| crystal | space group | expt. | theory | V/N [Å^3/atom] |
|---|---|---|---|---|
| monoclinic In$_2$AlGaP$_2$As$_2$ | Pm, No. 6 | - | GFN1-xTB (tight binding) | 23.9 |
| tetragonal Cs$_2$TiBrCl$_5$ | I4mm, No. 107 | - | PET-MAD-S 1.6+D3(BJ) (machine-learned potential) | 29.9 |
| GaAl2AsSb2 | P3m1 | - | PBE | 27.9 |
| chalcopyrite AgAlS$_2$ | I$\bar{4}$2d, No. 122 | volume 20.80 Å³/atom (diffraction) | SevenNet-l3i5+D3(BJ) (machine-learned potential) | 20.9 |